Within r2SCAN+rVV10, marshite (copper iodide) is found to have a volume of 27 Å³/atom. As measured, it has a volume of 29.08 Å³/atom (diffraction).

CsTlF3 (No. 225) was studied in r2SCAN+rVV10, where its volume equals 21 Å³/atom.

Within r2SCAN+rVV10, vanadium(III) bromide (VBr3) (No. 148) is found to have a volume of 27 Å³/atom.

Within r2SCAN, KSi2 (No. 164) is found to have a volume of 25 Å³/atom.